Q: What does r2SCAN+D3(BJ)-ATM give for GaAl5P6 [P31m] (+1.6% (0001) biaxial strain, out-of-plane dimension fixed)?
A: The theoretical smallest direct gap is 2.460 eV.

Q: What does HSE06@PBE give for Be3MgO4 [I-42m]?
A: The theoretical smallest direct gap is 7.466 eV.

Q: What does GGA-PBE give for HgBaGeSe4 [Ama2] (under +1.8% shear between [001] and [010])?
A: The theoretical smallest direct gap is 1.354 eV.
As measured, unstrained HgBaGeSe4 (orthorhombic, Ama2) has a band gap of 2.49 eV.

Q: What does BLYP give for Sn4Pt3PdTi4 [P-43m]?
A: The theoretical smallest direct gap is 0.756 eV.

Task: estimate the r2SCAN+rVV10 result for ordered ThNBr0.5Cl0.5 [P21/m] (+1.5% (001) biaxial strain).
Answer: theoretical smallest direct gap 3.082 eV

Task: estimate the HSE result for zinc-blende AlN (+1% (111) biaxial strain).
Answer: theoretical smallest direct gap 5.484 eV
In experiments on AlN (F-43m), the smallest direct gap is 5.93 eV (film, spectroscopic ellipsometry).

Task: estimate the GW (G₀W₀@PBE) result for zinc-blende AlP [F-43m].
Answer: theoretical smallest direct gap 4.128 eV
Measurements on it find a smallest direct gap of 3.6 eV (cubic, 4.2 K, at Γ point).

Task: estimate the PBE0@PBE result for GaAl3B2N6 [Cm].
Answer: theoretical smallest direct gap 4.127 eV

Task: estimate the r2SCAN+D3(BJ) result for a 2D slab of SnO.
Answer: theoretical smallest direct gap 3.174 eV

Task: estimate the HSE06@PBE result for AgLiH2 [R-3m].
Answer: theoretical smallest direct gap 1.043 eV

Task: estimate the HSE result for BN [Fmm2].
Answer: theoretical smallest direct gap 5.900 eV
Experimentally, BN (hexagonal (h-BN), P63/mmc) has a smallest direct gap of 6.45 eV (film, doped, 300 K, photocurrent excitation spectroscopy).

Task: estimate the r²SCAN result for AuBr [I41/amd] (at p = 4 GPa).
Answer: theoretical smallest direct gap 1.726 eV